PET-MAD-S 1.6 (machine-learned potential) run on K5ClI4 (#71) finished: V/N = 41 Å³ per atom
r2SCAN run on Sc3As2S (P-3m1), +2.4% biaxial strain in the (0001) plane finished: V/N = 20 Å³ per atom
WC run on magnesium sulfate (MgSO4) (#82) finished: V/N = 15 Å³ per atom; vs expt.: MgSO4 (Pnma): volume = 11.35 Å³/atom (293 K, diffraction)
LDA run on tin germanide SnGe3 (#115), +1% (001) biaxial strain finished: V/N = 26 Å³ per atom
r2SCAN+SOC run on lanthanum cobalt boride LaCo2B2 (#139), under an applied pressure of 6 GPa finished: V/N = 13 Å³ per atom
r2SCAN run on Ga5N2As3 (#160), under an applied pressure of 6 GPa finished: V/N = 17 Å³ per atom
PBEsol run on cupric oxide (CuO) (#131), uniaxial [001] strain of -2.4% finished: V/N = 11 Å³ per atom; vs expt.: unstrained CuO (C2/c): volume = 9.85 Å³/atom (diffraction)
PBEsol run on indium gallium aluminum antimonide InGa2AlSb4 (#82) finished: V/N = 30 Å³ per atom
LDA run on molybdenum selenide Mo4Se3 (#166) finished: V/N = 17 Å³ per atom
HSE12s run on lithium titanium sulfide Li4TiS4 (#121) finished: V/N = 20 Å³ per atom
PBEsol run on Ga2AsSb (#156), uniaxial [11-20] strain of -1.2% finished: V/N = 25 Å³ per atom
r2SCAN+D4 run on Cs2TeF4Cl2 (I4/mmm) finished: V/N = 30 Å³ per atom
PET-MAD-S 1.6 (machine-learned potential) run on wurtzite magnesium telluride (#186), +1.5% (0001) biaxial strain finished: V/N = 34 Å³ per atom; vs expt.: unstrained MgTe (P63mc): volume = 32.42 Å³/atom (diffraction)
PBEsol run on Ta-Nb-Au compound TaNb2Au6 (#166) finished: V/N = 17 Å³ per atom
r2SCAN-L run on tricobalt nitride (Co3N) (#187) finished: V/N = 9 Å³ per atom
PET-OMat-S (machine-learned potential) run on Ag-Zr-Al compound AgZr6Al (#123) finished: V/N = 21 Å³ per atom
PBEsol run on RbPbIrH6 (F-43m) finished: V/N = 13 Å³ per atom
PET-OMat-S (machine-learned potential) run on Al2CaGe2O8 (#147) finished: V/N = 14 Å³ per atom
PET-OMAD-S (machine-learned potential) run on yttrium indium bismuth oxide Y6InBiO2 (#225) finished: V/N = 21 Å³ per atom
EAM (force field) run on Pt-Ag-Ti-Cu compound Pt4AgTiCu4 (#47), -1.5% (100) biaxial strain (remark: doubtful: it relaxed to a cell whose proportions differ from the given one's by over 8%) finished: V/N = 14 Å³ per atom
r2SCAN run on Au-Sn-Bi compound Au3SnBi2 (#139) finished: V/N = 25 Å³ per atom
r2SCAN run on Ca-Zn-Ga-Al compound CaZn2GaAl (#5) finished: V/N = 19 Å³ per atom
PBEsol run on zinc cadmium sulfide ZnCdS2 (#26) finished: V/N = 22 Å³ per atom
mBEEF run on tin germanide SnGe (#186), uniaxial [0001] strain of +0.5% finished: V/N = 29 Å³ per atom
optPBE-vdW run on nickel germanide (NiGe) (#191) finished: V/N = 15 Å³ per atom; vs expt.: NiGe (Pnma): volume = 13.40 Å³/atom (diffraction)
SCAN+rVV10 run on MoZr3Si2Ge2 (#25) finished: V/N = 18 Å³ per atom
SG4 run on NaInSeTe (R3m) finished: V/N = 35 Å³ per atom
r2SCAN run on Sn3Au4GeAs4 (#1) finished: V/N = 24 Å³ per atom
MACE-MPA-0 (machine-learned potential) run on Zn2BeSeTe2 (#186) finished: V/N = 25 Å³ per atom
r2SCAN+D3(BJ) run on NbOBr2I (#12) finished: V/N = 28 Å³ per atom
HSE06+D3 run on hafnium zirconium sulfide HfZrS4 (#10) finished: V/N = 23 Å³ per atom
r2SCAN run on SnZrGe2O8 (#44) finished: V/N = 11 Å³ per atom